Within r2SCAN meta-GGA, a sheet of In4TeSe2S [Cm] (2 layers) is found to have a calculated minimum direct band gap of 1.442 eV.
Within HSE06@PBE, a GeSi3(100) slab [Pmn2_1] (11.6 Å thick hydrogen-passivated film) is found to have a calculated minimum direct band gap of 1.567 eV.
Within HSE06@PBE, Ge2STe [Cm] is found to have a calculated minimum direct band gap of 1.080 eV.
Within PBE+D3(BJ), W2MoS3Se3 [Cm] is found to have a calculated minimum direct band gap of 1.533 eV.
A 2D slab of BiSbTe3 [R3m] (2-layer stack) was studied in HSE06 hybrid DFT, where its calculated minimum direct band gap equals 0.733 eV.
The (11-20) surface of Mg2CdZnO4 [P3m1] (8.2 Å film) was studied in PBE0@PBE, where its calculated minimum direct band gap equals 3.894 eV.
Within DFT-LDA, a F2KNa(11-20) slab [R-3m] (d_slab = 8.7 Å) is found to have a calculated minimum direct band gap of 4.883 eV.
Within DFT-LDA, a CuGaS2(11-20) slab [P3m1] (d_slab = 3.7 Å) is found to have a calculated minimum direct band gap of 2.284 eV. In experiments on bulk CuGaS2 (I-42d), the band gap is 2.47 eV (295 K, E0(A) transition).
The (11-20) surface of In3NPSb [P3m1] (8.1 Å film) was studied in WC, where its calculated minimum direct band gap equals 0.329 eV.
Within DFT-LDA, an AlInSb2(11-20) slab [R3m] (d_slab = 6.8 Å) is found to have a calculated minimum direct band gap of 0.405 eV.
a N2SiZn(11-20) slab [R3m] (d_slab = 7.7 Å) was studied in PBE0@PBE, where its calculated minimum direct band gap equals 3.211 eV.
A 2D slab of δ-GaSe [P6_3mc] (2-layer stack) was studied in HSE06@PBE, where its calculated minimum direct band gap equals 2.370 eV. In the lab, GaSe (P63mc) shows a band gap of 2.3 eV (film, 3 layers, 77 K, scanning tunnelling spectroscopy).